First-principles data

Na<sub>2</sub>O<sub>2</sub>Sr (0001) surface in P-3m1
functional: r2SCAN
ionization potential (IP): 2.75 eV

Au<sub>2</sub>OsTi<sub>2</sub> (001) surface in I4/mmm
functional: r2SCAN+rVV10
surface energy γ: 1.96 J/m2

La2BiO4Cl in P4/mmm
functional: r2SCAN
total magnetic moment per atom: 0.00 Bohr magnetons per atom

As<sub>2</sub>Ni<sub>2</sub>Ra in I4/mmm
functional: r2SCAN
D<sub>calc</sub>: 7.78 g cm⁻³
decomposition energy (negative if stable): 1 meV/atom
cohesive energy E<sub>c</sub>: 3.98 eV atom⁻¹
electronic density of states at the Fermi level N(E<sub>F</sub>): 0.71 per eV per atom

Ba<sub>2</sub>Cu<sub>13</sub>La<sub>2</sub> in R-3m
functional: r2SCAN
D<sub>calc</sub>: 6.07 g cm⁻³
decomposition energy (negative if stable): 52 meV/atom
cohesive energy E<sub>c</sub>: 3.74 eV atom⁻¹

Ca4AuSi3 in Amm2
functional: r2SCAN
total magnetic moment per atom: 0.00 Bohr magnetons per atom

BiLiO<sub>2</sub> in P4/nmm
functional: r2SCAN+rVV10
total magnetic moment per atom: 0.00 Bohr magnetons per atom

Ruddlesden–Popper O<sub>7</sub>Sr<sub>3</sub>Ti<sub>2</sub>
functional: r2SCAN
cell volume per atom: 12.9 Å³/atom
lab value: volume 12.92 Å³/atom (diffraction)

arsenic-doped WSe<sub>2</sub> with a dopant concentration of 10^18.8 cm⁻³, grown at 1025 °C and anion share 0.25
functional: r2SCAN
decimal logarithm of the hole number density per cubic centimetre: 18.37
acceptor depth: 0.0903 eV
dopant supersaturation: -0.474 eV

WC/HfO<sub>2</sub> (2.6 nm)/SiO<sub>2</sub> (0.5 nm) with 1 Y in the cap plane and 2 C in the oxygen plane
functional: PBEsol rigid separation
work of separation W<sub>sep</sub>: 8.02 J/m2

zinc-doped GaAs with a dopant concentration of 10^18.4 cm⁻³, grown at 400 °C and anion share 0.6
functional: HSE (33% exact exchange) defect energies in mass action
remark: an upper limit
decimal logarithm of the compensation charge density in cm⁻³: 12

In2TeO6 in P42/mnm
functional: G0W0@r2SCAN
one-shot GW band gap: 3.00 eV

O<sub>8</sub>PoSi<sub>2</sub>Zr in I-4m2
functional: r2SCAN
formation enthalpy: -2.71 eV atom⁻¹

boron monoselenide in R3m
functional: r2SCAN+rVV10
energy barrier for interlayer sliding: 1.00 meV/Å^2
interlayer sliding barrier (at the harder gap if there are two): 1.00 meV/Å^2

palladium dioxide in P-3m1, start: r²SCAN
functional: G0W0@r2SCAN
lowest direct r2SCAN+G0W0 bandgap: 2.33 eV
energy difference between the lowest direct and fundamental quasiparticle gaps (G₀W₀, r²SCAN starting point): 0.42 eV

ClRhTe in Pmmn
functional: r2SCAN+rVV10
cell volume per atom: 23.2 Å³/atom

RuSbTh in F-43m
functional: PBE
cell volume per atom: 25.1 Å³/atom

IrSiZr in Pnma
functional: r2SCAN
D<sub>calc</sub>: 10.75 g cm⁻³
decomposition energy (negative if stable): -117 meV/atom
cohesive energy E<sub>c</sub>: 7.03 eV atom⁻¹
electronic density of states at the Fermi level N(E<sub>F</sub>): 0.56 per eV per atom

Cd<sub>3</sub>Cl<sub>8</sub>Na<sub>2</sub> (01-15) surface in R-3m
functional: r2SCAN+rVV10
surface energy γ: 0.34 J/m2

NiO2 in P-3m1, (0001) surface, no spin
functional: PBE
ionization potential (IP): 8.05 eV

VZn<sub>3</sub> in Pm-3m
functional: PBE
total magnetic moment per atom: 0.00 Bohr magnetons per atom

PtV<sub>7</sub> (110) surface in I4/mmm
functional: PBE
surface energy γ: 2.81 J/m2

lead aluminate in Ama2
functional: r2SCAN
D<sub>calc</sub>: 5.47 g cm⁻³
decomposition energy (negative if stable): 17 meV/atom
cohesive energy E<sub>c</sub>: 5.75 eV atom⁻¹
lab value: PbAl2O4 (P21): density 5640 kg/m³

ordered Sr<sub>0.25</sub>Ca<sub>0.75</sub>O in Pm-3m
functional: r2SCAN
optical dielectric constant calculated with r2SCAN: 3.53